Calculated properties

formula  symmetry  experiment  theory  result
CsCl-type strontium telluride  -  SrTe (Fm-3m): smallest direct gap 3.6 eV (optical spectroscopy)  HSE06  calculated smallest valence-to-conduction band separation at the same k-point 1.06 eV; calculated band gap with SOC 1.05 eV
Ir1 P3 Si3  P1, no. 1  -  r²SCAN+rVV10  ρ_calc 5.28 g/cm3; E_hull (compound itself excluded from the hull) 113 meV per atom; E_coh 5.09 eV atom⁻¹